Calculated properties

Compound & Space group & System & experiment & Theory & Remark & Calculated band-gap energy [eV] \\
\hline
Heusler AlPd$_{2}$Sc & - & (110) slab, 6.7 Å film & - & GGA-PBEsol & - & 0.00 \\
BiY$_{2}$Te & R-3m, No. 166 & (11-20) slab, 6.6 Å film & - & HSE & - & 0.00 \\
MoTa$_{2}$Ti & Immm, No. 71 & (010) slab, 4.6 Å film & - & LDA (VWN) & - & 0.00 \\
ZnCo$_{4}$Hf$_{5}$ & P4/mmm, No. 123 & - & - & HSE & - & 0.00 \\
Ga$_{4}$Mn$_{3}$ & R-3m, No. 166 & (0001) slab, 13.0 Å film & - & PBEsol+DMFT & - & 0.00 \\
ZnAgAu$_{2}$ & - & (110) thin film, about 10 Å thick, with In for the outermost Ag & - & HSE & - & 0.00 \\
AuIr$_{2}$Y$_{3}$Mg$_{3}$ & - & (10-10) thin film, about 13 Å thick (on the ordered crystal's own axes) & - & r²SCAN & - & 0.00 \\
Hg$_{9}$BeMg$_{2}$S$_{6}$Te$_{6}$ & Cm, No. 8 & - & - & HSE12+SOC & doubtful: the k-mesh, or the interpolation on it, may be too coarse & 0.37 \\
La2Pd2Sn & P4/mbm & (100) surface, 15.6 Å film & - & GGA-PBEsol & - & 0.00 \\
AlPtLa$_{2}$ & R3m, No. 160 & (11-20) slab, 13.6 Å film & - & HSE & - & 0.00 \\
GeSbTe$_{3}$ & R-3, No. 148 & isolated sheet, 1 layer & - & r2SCAN+D3(BJ) & - & 0.99 \\
PdRb$_{2}$SSe & Cm, No. 8 & - & - & GGA-PBEsol & - & 0.92 \\
Rb$_{2}$HOCl & P2$_{1}$/m, No. 11 & (100) slab, 12.5 Å film & - & HSE & - & 4.51 \\
AuPt & P6$_{3}$/mmc, No. 194 & - & Au0.5Pt0.5 (alloy): band gap = 0 eV (metallic, no gap) & HISS & - & 0.00 \\
BiSb$_{3}$Te$_{6}$ & Pm, No. 6 & isolated sheet, 2 layers & bulk BiSb3Te6 (alloy, R-3m): band gap = 0.17 eV (FTIR absorption edge) & r2SCAN+D3(BJ) & - & 0.68 \\
rhombohedral Sc$_4$Pd$_2$AgIn & R$\bar{3}$m, #166 & - & - & HSE & - & 0.00 \\